Simulation summary

Sr2VS4 in I4/mmm / PBEsol / magnetic moment per atom 0.10 μ_B/atom
cadmium dichloride, two-dimensional crystal / r²SCAN+D3(BJ) / ionization energy 8.34 eV
Ni2Si in Pnma, -0.75% biaxial strain in the (100) plane / mBEEF / near-Fermi-level density of states (DOS, window half-width ≈ 0.4 eV) 0.379 states/eV per atom
BaCaAl2O5 in Cm / MACE-MPA-0 (machine-learned potential) / E_form -2.99 eV per atom
Zr3B2 in P4/mbm / LDA / near-Fermi-level density of states (DOS, window half-width ≈ 0.2 eV) 1.034 states/eV per atom
wolframite-type magnesium wolframate in P2/c / r²SCAN+rVV10 / mean atomic volume 10.8 Å3/atom; vs measured: volume = 11.00 Å³/atom (diffraction)
Al2Zn2Ti2Hf in Cm, Cm ordering, 50% unlike pairs / r²SCAN+SOC (remark: doubtful: it includes the strain energy of another functional's geometry) / E_form -0.35 eV per atom
YMn2Co2 in I4/mmm, on the lattice of YTi2Co2 / PBEsol+DMFT / largest lasting magnetic moment of any d shell in the paramagnetic regime 3.208 μB / max. d-shell μ_inst 3.453 μB
HfW4Si3C8 in P3m1 / r²SCAN / near-Fermi-level density of states (DOS, window half-width ≈ 0.4 eV) 0.402 states/eV per atom
Sr2Cs2PAs in P4mm / LAK / mean atomic volume 40.8 Å3/atom
Ge4S3Te in C2/c / PET-OMat-S (machine-learned potential) (remark: doubtful: it relaxed to a cell whose proportions differ from the given one's by over 8%) / mean atomic volume 23.9 Å3/atom
SnCa3F2 in Cmcm, at 2 GPa / r²SCAN (remark: doubtful) / hole effective mass (harmonic mean over directions) 0.585 mₑ
3R-WS2 in R3m, +0.5% uniaxial strain along [1-100] / HSE06+D3 / calculated E_gap 1.71 eV; vs measured: unstrained WS2 (3R, R3m): optical gap = 2.07 eV
NbCrSrBaO6 in F-43m, alternating spin-up and spin-down (001) planes / GAM / mean atomic volume 13.2 Å3/atom
SrPd5Ga2 in Immm, +1.2% biaxial strain in the (100) plane / HSE06 / near-Fermi-level density of states (DOS, window half-width ≈ 0.2 eV) 0.244 states/eV per atom / elastic strain energy 2.619 meV/atom / ⟨σ∥⟩ (tension positive) 1.825 GPa
HfZrVN2 in Cm / PBEsol / near-Fermi-level density of states (DOS, window half-width ≈ 0.2 eV) 0.407 states/eV per atom
Pb2SeTe in Cm / LAK / hole effective mass (harmonic mean over directions) 0.191 mₑ / median photon energy hν for optical transitions 2.949 eV
SrMg2Sb2O8 in P-3 / r²SCAN / bulk modulus B 71 GPa
PtRu4 in Immm / r²SCAN / density ρ 14.27 g cm⁻³ / avg. NN distance rNN 2.645 Å / lattice parameter a 2.700 Å / b-axis lattice constant 3.793 Å / c-axis lattice parameter 13.62 Å / average Pt-site bond length (12 nearest neighbors) 2.737 Å
SrAg2S2 in I41/amd, +1.5% uniaxial strain along [100], other dimensions held / PBEsol / hole effective mass (harmonic mean over directions) 0.423 mₑ / elastic strain energy 0.959 meV/atom / uniaxial tensile stress (negative in compression) 0.971 GPa
Mn2CoSi3 in Cmmm / PET-OMat-S (machine-learned potential) (remark: not the ground state) / Voigt–Reuss–Hill shear modulus 82.03 GPa / Young's modulus (Voigt–Reuss–Hill average) 209.3 GPa / Poisson's ratio from the Hill-averaged bulk and shear moduli 0.276 / longitudinal sound velocity vl (polycrystalline) 7.074 km s⁻¹ / isotropic aggregate VS 3.936 km s⁻¹ / Debye temperature from elastic constants 551.8 K
Pb4Fe in P4/mcc / PBEsol / mean atomic volume 26.1 Å3/atom
PbCO3 in Pmmn / r²SCAN+rVV10 (remark: doubtful) / hole effective mass (harmonic mean over directions) 2.820 mₑ
V2MoBaO8 in P-3m1 / TASK / magnetic moment per atom 0.17 μ_B/atom
HgCd4S4Te in Cm, under biaxial strain of +1.6% in the (001) plane / HSE06 / mean atomic volume 27.7 Å3/atom
HgPdF6 in R-3 / WC / lowest q = 0 optical phonon frequency ν_opt (minus sign if imaginary) 101.2 cm⁻¹
In3AlSe4 in Cm, P1 ordering, 0% unlike pairs / rev-vdW-DF2 / E_form -0.54 eV per atom
SnSr2S3 in C2/c / SevenNet-l3i5 (machine-learned potential) / mean atomic volume 27.3 Å3/atom
hafnium silicon selenide in P4/nmm, under biaxial strain of +2% in the (100) plane / PBEsol / lowest q = 0 optical phonon frequency ν_opt (minus sign if imaginary) 90.40 cm⁻¹
Al5Cu3Ru in I-4m2, +1.2% [100] uniaxial strain / OFR2 / near-Fermi-level density of states (DOS, window half-width ≈ 0.2 eV) 0.473 states/eV per atom
C4H5BrN2O in P-1, at 2 GPa / rVV10 (remark: without LO-TO splitting) / highest Γ-point phonon frequency 3498 cm⁻¹
AlGa3Ta4 in Pmm2 / PBEsol / mean atomic volume 16.0 Å3/atom